## Mg<sub>2</sub>NF (I4<sub>1</sub>/amd)
r2SCAN results
bulk modulus: 113 GPa

## delafossite copper(I) gallium oxide
AFQMC on cohesion (with the RPA's size correction) results
cohesive energy by AFQMC: 4.602 eV per atom
share of the cohesive energy that comes from correlation: 45 %

## CuMn2(PO4)2 (P-1)
r2SCAN+U results
bulk modulus: 88 GPa

## PdAl<sub>2</sub> (Fm-3m)
the relaxation of a second structure type (r2SCAN) results
calculated change of the functional's gap to the rutile form: 0.00 eV
change of volume to the rutile form: 14.1 %

## TiMnFe<sub>4</sub>(11-20) (P-3m1)
r2SCAN results
work function: 4.63 eV

## lithium sulfocyanate (LiSCN) (Pnma)
r2SCAN results
net moment: 0.00 μB/atom

## Rh (Fm-3m)
r2SCAN results
volume: 13.7 Å³/atom
experimental value: volume 13.75 Å³/atom (diffraction)

## B4C (Cm)
AFQMC on cohesion (against r2SCAN) results
correction by AFQMC to the cohesive energy: -0.17 eV per atom

## ThGeSe (I4/mmm)
r2SCAN results
density: 8.76 g/cm³
energy above competing phases: -97 meV/atom
cohesive energy: 5.57 eV/atom
states at Fermi level: 0.16 per eV per atom
experimental value: ThGeSe (phase not stated): density 8.91 g/cm³ (tetragonal, calculated from lattice parameters)

## V<sub>2</sub>PdC (P6<sub>3</sub>/mmc)
r2SCAN results
bulk modulus: 223 GPa

## Mg<sub>2</sub>Al<sub>2</sub>Te<sub>2</sub>Se<sub>3</sub> (P-3m1)
r2SCAN results
shear modulus: 15 GPa
Young's modulus: 38 GPa

## MgGa<sub>2</sub>GeN<sub>4</sub>(103) (I-42m)
r2SCAN results
surface energy: 2.34 J/m2

## Hf<sub>2</sub>GaSi (P2<sub>1</sub>/m)
r2SCAN results
volume: 17.7 Å³/atom

## MnPt<sub>4</sub>(010) (Cmmm)
r2SCAN results
work function: 5.41 eV

## BaSe2S (P21)
r2SCAN+rVV10 results
volume: 26.8 Å³/atom

## TiNb<sub>4</sub>S<sub>8</sub> (P6<sub>3</sub>/mmc)
r2SCAN+rVV10 results
net moment: 0.01 μB/atom

## KGaTe<sub>2</sub> (I-42d)
HSE06 results
calculated band gap: 2.13 eV

## anti-K2NiF4-type Sr<sub>4</sub>P<sub>2</sub>O
DD-RSH-CAM with spin-orbit coupling results
calculated excess of the least direct gap over the band gap by DD-RSH-CAM: 0.04 eV

## cubic perovskite strontium ferrate(IV) (Pm-3m)
HSE06 results
calculated band gap: 0.00 eV
experimental value: SrFeO3 (Pm-3m): band gap 0.0 eV (film, ellipsometry)

## Al<sub>2</sub>Se<sub>2</sub>S (Imm2)
r2SCAN results
shear modulus: 22 GPa
Young's modulus: 54 GPa

## marcasite-type ruthenium diarsenide
r2SCAN results
energy of formation: -0.46 eV/atom

## Ti3NbAl2 (P-3m1), (0001) surface
PBEsol results
surface energy: 2.22 J/m2

## half-Heusler ZrNiBi
r2SCAN results
shear modulus: 45 GPa
Young's modulus: 120 GPa

## Mn3CoSi (P213)
r2SCAN+DMFT at 600 K with a fixed double counting results
magnetic ions' share of the states at the poorer edge of the gap by DMFT, taken as 0 if there is no gap or a wide band sets it: 0.00 %
mean lasting moment of the Mn atoms by DMFT: 2.30 μB

## Hf<sub>2</sub>TaGe<sub>2</sub> (P4/mbm)
r2SCAN results
volume: 17.9 Å³/atom

## NbV<sub>2</sub>O<sub>6</sub> (P1)
r2SCAN+DMFT at 600 K, paramagnetic results
largest instantaneous local moment along one axis by DMFT: 2.15 μB
paramagnet's largest lasting local moment along one axis by DMFT: 1.90 μB

## half-Heusler LiCdAs
r2SCAN, under hydrostatic pressure results
bulk modulus under hydrostatic pressure: 52.5 GPa

## ordered AlAs<sub>0.75</sub>P<sub>0.25</sub> (P-43m)
r2SCAN results
density: 3.39 g/cm³
energy above competing phases: 5 meV/atom
cohesive energy: 3.95 eV/atom

## NiPdSi<sub>2</sub> (P2<sub>1</sub>/m)
r2SCAN results
volume: 13.4 Å³/atom

## MgHfCu4 (F-43m)
r2SCAN results
density: 9.01 g/cm³
energy above competing phases: 9 meV/atom
cohesive energy: 4.10 eV/atom
states at Fermi level: 0.29 per eV per atom

## Sc<sub>5</sub>O<sub>7</sub>(001) (C2/m)
r2SCAN results
surface energy: 1.29 J/m2

## CuZn<sub>2</sub>AlTe<sub>4</sub> (I-42m)
HSE06 results
calculated least direct gap: 2.26 eV